Calculated properties

Crystal & Symmetry & measured & Theory & Volume [Å³ per atom] \\
\hline
KGdAc2O4I2 & P4/mmm, tetragonal & - & r²SCAN+rVV10 & 24.3 \\
Hf4Ru7As6 & Im-3m & - & r2SCAN meta-GGA & 15.7 \\
Li3SiS & R-3m, rhombohedral & - & r2SCAN meta-GGA & 15.9 \\
LaZn3AlTi3O12 & R-3, rhombohedral & - & r2SCAN meta-GGA & 10.3 \\
Ni37B36 & C2, monoclinic & - & r2SCAN meta-GGA & 8.0 \\
calcium-intercalated graphite (CaC6) & - & - & r²SCAN+rVV10 & 10.3 \\
KBaPt3AuTl2In2 & Pm, monoclinic & - & DFT (PBEsol) & 24.6 \\
CsHf6Si6Sb4Te2 & I4/mmm & - & r²SCAN+rVV10 & 21.5 \\
Zr4NbSi4 & Pnma, orthorhombic & - & r2SCAN meta-GGA & 17.9 \\
Ba2PdTiO6 & Fm-3m, cubic & - & r²SCAN+rVV10 & 12.7 \\
Ir9HgSn8Te2 & P-3m1 & - & r2SCAN meta-GGA & 21.3 \\
CsAlF4 & P4/mbm & CsAlF4 (P-62m): volume = 16.12 Å³/atom (diffraction) & r²SCAN+rVV10 & 14.7 \\
CuAl2VN4 & Pmn2_1, orthorhombic & - & r2SCAN meta-GGA & 10.8 \\
RbYTeSe & R3m, rhombohedral & - & r2SCAN meta-GGA & 34.0 \\
ZnBeTe2 & Pmc21 & - & r2SCAN meta-GGA & 25.5 \\
KYHf2Te2O12 & P-3, trigonal & - & r2SCAN meta-GGA & 14.7 \\